| Formula | Symmetry | lab value | Theory | Volume [Å³ per atom] |
|---|---|---|---|---|
| ordered Hf0.75Zr0.25N | Pm-3m, cubic | - | PET-OMat-S (machine-learned potential) | 12 |
| WGe2 | I4/mmm | - | PET-MAD-S 1.6 (machine-learned potential) | 15 |
| In2Al2P3As | Pm | - | DFT (PBEsol) | 23 |
| TiNbSiGe | Cm, monoclinic | - | r2SCAN meta-GGA | 16 |
| Pd2Ni5 | C2/m, monoclinic | - | MEAM (force field) | 12 |
| CdI2-type tin diselenide | - | volume = 25.73 Å³/atom (diffraction) | PBE+D3(BJ) | 26 |
| AlP (aluminum phosphide) | R-3m, rhombohedral | - | PET-OMAD-S (machine-learned potential) | 21 |
| rutile tin dioxide | P4_2/mnm, tetragonal | volume = 11.92 Å³/atom (diffraction) | DFT (PBEsol) | 12 |
| ordered Mg0.75Zn0.25O | Cmmm, orthorhombic | - | SevenNet-0 (machine-learned potential) | 10 |
| NaBiS2 | Fdd2 | - | DFT (PBE) | 25 |
| ordered Ga0.25Al0.75 | P2_1/m, monoclinic | - | PET-OMat-S (machine-learned potential) | 17 |
| Fe4CoNi3Al8 | Pm-3m, cubic | - | EAM (force field) | 13 |
| SnGeSSe | Pmc21 | - | rev-vdW-DF2 | 24 |
| MgAg2La | Fm-3m, cubic | - | DFT (PBEsol) | 23 |
| ordered In0.8Al0.2Sb | Cm, monoclinic | - | MACE-MPA-0+D3(BJ) (machine-learned potential) | 33 |
| CoNiSi2 | P2_1, monoclinic | - | DFT (PBE) | 11 |
| HfGeO4 | I41/a | volume = 10.34 Å³/atom (diffraction) | SevenNet-0 (machine-learned potential) | 11 |
| BN (boron nitride) | P-6m2, hexagonal | BN (F-43m): volume = 5.91 Å³/atom (diffraction) | r2SCAN+rVV10 | 9 |
| ordered CdS0.5Se0.5 | R-3m, rhombohedral | - | DFT (PBEsol) | 21 |
| YTaO4 (yttrium tantalate) | I-4m2, tetragonal | YTaO4 (P2/c): volume = 12.22 Å³/atom (diffraction) | SevenNet-l3i5 (machine-learned potential) | 15 |
| ordered ZnS0.5Se0.5 | R3m, rhombohedral | - | DFT-LDA | 21 |
| wurtzite cadmium telluride | P6_3mc, hexagonal | CdTe (F-43m): volume = 34.01 Å³/atom (diffraction) | bond-order (force field) | 34 |
| Ti2V2Si3Ge | Fmm2 | - | DFT (PBEsol) | 14 |
| HfTiCu2Ge2 | I4mm, tetragonal | - | PET-OMat-S (machine-learned potential) | 16 |
| Pb3C2Ge | C222_1, orthorhombic | - | DFT (PBEsol) | 23 |
| HfSn2S5Se | Cm, monoclinic | - | PET-OMat-S+D3(BJ) (machine-learned potential) | 23 |
| TaSi3C4 | P3m1 | - | DFT (PBEsol) | 11 |
| MgS (magnesium sulfide) | P6_3mc, hexagonal | MgS (Fm-3m): volume = 17.61 Å³/atom (diffraction) | PET-OMat-S (machine-learned potential) | 23 |
| La4Ag8Mg3In | Pm-3m, cubic | - | DFT (PBE) | 24 |
| Li2BiNbO6 | Amm2, orthorhombic | - | DFT (PBE) | 15 |
| In8SbPAs6 | Cm, monoclinic | - | PET-MAD-S 1.6 (machine-learned potential) | 29 |
| RuCo2 | C2/m | - | SevenNet-l3i5 (machine-learned potential) | 12 |